Calculated properties

## trigonal In5AlAs3Bi3 (space group P3m1)
vdW-DF3-opt2 results
ΔEf: -0.05 eV atom⁻¹

## monoclinic NbP2 (space group C2/m), uniaxial [010] strain of +1.2%
HSE results
E_strained − E_unstrained: 2.131 meV/atom
uniaxial stress σ (positive in tension): 3.749 GPa

## hexagonal PdB3 (space group P-6m2)
GGA-PBEsol results
V/N: 8.5 A^3/atom

## Pt2NiGe (space group Fmmm)
LDA results
V/N: 13.4 A^3/atom

## orthorhombic ZrO2 (space group Pca21)
BLYP results
V/N: 12.1 A^3/atom
experiment: volume = 11.28 Å³/atom (diffraction)

## tetragonal AlSb2O4Br (space group P4/mmm)
TASK results
calculated energy gap: 2.68 eV

## TiPtAl2 (space group P4/mmm)
LDA results
ΔEf: -0.81 eV atom⁻¹

## tetragonal AgCuHgSiS4 (space group I-4)
PET-MAD-S 1.6 (machine-learned potential) results
Voigt–Reuss–Hill shear modulus: 21.23 GPa
E_Hill: 57.57 GPa
elastic stiffness constant C11: 87.02 GPa
elastic stiffness constant C12: 60.68 GPa
elastic stiffness constant C13: 57.00 GPa
elastic stiffness constant C33: 78.47 GPa

## tetragonal PtAl4 (space group I4/mmm)
GGA-PBEsol results
remark: without LO-TO splitting
highest phonon wavenumber at q = 0 (without LO–TO splitting): 331 cm⁻¹

## L10 CoPt (space group P4/mmm), +2% strain along [001], no Poisson relaxation
TM results
mean density of states in a window of roughly ±0.2 eV centred on EF: 0.846 states/eV per atom
Fermi velocity averaged over the Fermi surface: 4.392 10⁵ m/s
spin polarisation near the Fermi level: -55.34 %
highest spin moment of any atom: 1.978 μB
E_strained − E_unstrained: 4.917 meV/atom
uniaxial stress σ (positive in tension): 6.236 GPa
experiment: CoPt (P4/mmm): ordered moment = 1.7 μB (for Co, on a powder)

## Zr2WN (space group P63/mmc)
GGA-PBEsol results
ΔEf: -0.70 eV atom⁻¹

## PtAg3 (space group Pm-3m)
LDA results
mean density of states in a window of roughly ±0.2 eV centred on EF: 0.344 states/eV per atom
Fermi velocity averaged over the Fermi surface: 8.394 10⁵ m/s

## cubic MgO (space group Fm-3m), +1.6% strain along [110], no Poisson relaxation
PBE0 results
calculated direct band gap: 7.005 eV
experiment: unstrained MgO (rock salt, Fm-3m): band gap = 7.7 eV

## monoclinic Rb2KInBr4 (space group P2/m), uniaxial [001] strain of +1%
r²SCAN results
calculated direct band gap: 3.524 eV

## orthorhombic ordered Ge0.5Si0.5O2 (space group Cmmm), ε_biax = +0.8% in the (010) plane
PBEsol on HSE06 bands with spin–orbit coupling results
mean mobility of electrons over crystal directions at 300 K: 378.6 cm²/(V s)
electron mobility μn (avg. in strained plane, T = 300 K): 402.9 cm²/(V s)
μe at 300 K (⊥ strained plane): 330.0 cm²/(V s)

## La2IrAg (space group P21/m)
GGA-PBEsol results
V/N: 25.6 A^3/atom